Simulation summary

When Mg3P2 (P-3m1) is calculated with PBEsol, the compression modulus is 64 GPa. When TaTi2C2Si (P-6m2) is calculated with PBE, the volume is 12.3 Å^3/atom. When BaSrRu2O6 (P4/mmm) (biaxially strained by -4.5% in the (001) plane, cell otherwise fixed) is calculated with PBE, the density of states within about 0.2 eV of the Fermi energy is 0.626 states/eV per atom, the E_strained − E_unstrained is 74.47 meV/atom and the mean biaxial stress (tension positive) is -21.74 GPa. When Co4Cu3Al7 (P3m1) is calculated with MACE-MPA-0 (machine-learned potential), the compression modulus is 128 GPa. When MnP-type NiSi (Pnma) (+2.4% [001] uniaxial strain) is calculated with r2SCAN, the wavenumber of the lowest-lying optical phonon at the Brillouin zone centre (negative if imaginary) is 157.6 1/cm. We ran PBEsol on PdAuPb4 (I422) and found that its density of states within about 0.2 eV of the Fermi energy is 0.442 states/eV per atom. We ran PBE on TiSi2O6 (C222) ((001) plane strained biaxially by +1%) and found that its largest Si–ligand distance in the first coordination shell is 1.644 Å and its strain component in the direction normal to (001) is -1.262 %. When Pb2TiSnO6 (P4/mmm) is calculated with LDA, the conduction-band effective mass is 0.28 m0. When Ag3SI (R3) is calculated with GW (G0W0 from PBE), the calculated E_gap is 1.00 eV. Experimentally, Ag3SI (β, Pm-3m) has an optical gap of 1.11 eV (298 K, annealed, photoacoustic spectroscopy). When BaV2Ta2O9 (Cmc2_1) is calculated with PBE+U, the volume is 14.1 Å^3/atom. When Zr2NbSiO8 (Cmmm) is calculated with SevenNet-l3i5 (machine-learned potential) (remark: without LO-TO splitting), the highest optical phonon frequency at Γ is 738 1/cm. When NaCrO2 (C2/m) ((001) plane strained biaxially by -1.5%) is calculated with PBEsol, the net magnetization is 0.00 μ_B/atom. When NbSiC2 (P6_3mc) is calculated with PET-OMat-S (machine-learned potential), the G_Hill is 77.72 GPa, the isotropic Young's modulus in the Voigt–Reuss–Hill (VRH) scheme is 204.3 GPa, the single-crystal elastic constant C11 is 327.1 GPa, the single-crystal elastic constant C12 is 128.5 GPa, the single-crystal elastic constant C13 is 83.69 GPa and the single-crystal elastic constant C33 is 409.8 GPa. We ran r2SCAN on Ba2CoMoO6 (Fm-3m) and found that its density of states within about 0.2 eV of the Fermi energy is 0.467 states/eV per atom, its degree of spin polarisation around E_F is -100 % and its highest spin moment of any atom is 2.713 Bohr magnetons. As measured, it has an ordered moment of 2 μB (for Co, 4 K, neutron diffraction). We ran HSE06+D3(BJ)-ATM on LaF3 (Pnma) (-0.5% [100] uniaxial strain) and found that its calculated E_gap is 9.68 eV. As measured, unstrained LaF3 (P-3c1) has a band gap of 9.7 eV. When MoCo3Ge4 (R3) is calculated with MACE-MPA-0 (machine-learned potential), the wavenumber of the lowest-lying optical phonon at the Brillouin zone centre (negative if imaginary) is 105.3 1/cm. When a two-dimensional (2D) nanosheet of HfSe2 (at the lattice parameters of NbSe2) is calculated with WC, the electron work function is 5.15 eV. When ScZrCo2In (Cmmm) (under an applied pressure of 7.5 GPa) is calculated with r2SCAN, the density of states within about 0.2 eV of the Fermi energy is 0.887 states/eV per atom. We ran r2SCAN on LaYAl2O6 (I-42m) (remark: doubtful: it includes the strain energy of another functional's geometry) and found that its ΔH_f is -3.66 eV per atom. When NaAuC2N2 (R-3) (at 2.5 GPa) is calculated with r2SCAN, the lattice parameter along the a axis is 6.197 Å, the c-axis lattice parameter is 25.52 Å, the calculated density is 4.789 g/cm3, the mean nearest-neighbour distance is 1.510 Å, the minimum distance from Na to its nearest neighbors is 2.399 Å and the largest Na–ligand distance in the first coordination shell is 2.481 Å. We ran SevenNet-0 (machine-learned potential) on WVO4 (Pnc2) and found that its wavenumber of the lowest-lying optical phonon at the Brillouin zone centre (negative if imaginary) is 76.53 1/cm. We ran HSE06 on ordered Hf0.25Zr0.75O2 (Pm) and found that its calculated direct gap E_g,dir is 6.071 eV. We ran SevenNet-l3i5+D3(BJ) (machine-learned potential) on BaSrTi2O6 (Amm2) ((001) plane strained biaxially by -1.2%) and found that its volume is 12.3 Å^3/atom. When SmY (P4/mmm) is calculated with PBEsol, the net magnetization is 3.34 μ_B/atom. We ran LDA on HfSTe (P3m1) (+1% uniaxial strain along [11-20]) and found that its density of states within about 0.2 eV of the Fermi energy is 0.226 states/eV per atom and its average v_F is 3.848 10⁵ m/s. We ran PBE on Cs2SiF6 (Fm-3m) and found that its wavenumber of the lowest-lying optical phonon at the Brillouin zone centre (negative if imaginary) is 58.97 1/cm, its direction-averaged optical dielectric constant is 1.967, its zero-frequency electronic refractive index (directional average) is 1.402 and its linear birefringence (e-ray index minus o-ray index) is 0.000. Experimentally, it has a refractive index of 1.3847 (at 589 nm). We ran PBEsol on MnP-type PtSi ((001) plane strained biaxially by +2%) and found that its density of states within about 0.2 eV of the Fermi energy is 0.229 states/eV per atom, its E_strained − E_unstrained is 10.23 meV/atom and its mean biaxial stress (tension positive) is 5.326 GPa. We ran PBE on wurtzite InP (P6_3mc) and found that its G_Hill is 31.03 GPa, its isotropic Young's modulus in the Voigt–Reuss–Hill (VRH) scheme is 79.29 GPa, its single-crystal elastic constant C11 is 104.4 GPa, its single-crystal elastic constant C12 is 42.32 GPa and its single-crystal elastic constant C13 is 30.44 GPa. Experimentally, InP (F-43m) has a shear modulus of 33 GPa and a Young's modulus of 95 GPa (polycrystal). We ran PBE on CaCr4Zn8 (I4/mmm) and found that its volume is 16.0 Å^3/atom. We ran PBE on NaFeF3 (Cmcm) and found that its volume is 12.2 Å^3/atom. As measured, it has a volume of 11.95 Å³/atom (300 K, diffraction). When face-centered cubic Cd is calculated with PBEsol, the volume is 21.0 Å^3/atom. Experimentally, Cd (P63/mmc) has a volume of 21.59 Å³/atom (diffraction). When ZrGeO4 (Pmn2_1) is calculated with MACE-MPA-0+D3(BJ) (machine-learned potential), the wavenumber of the lowest-lying optical phonon at the Brillouin zone centre (negative if imaginary) is 97.03 1/cm.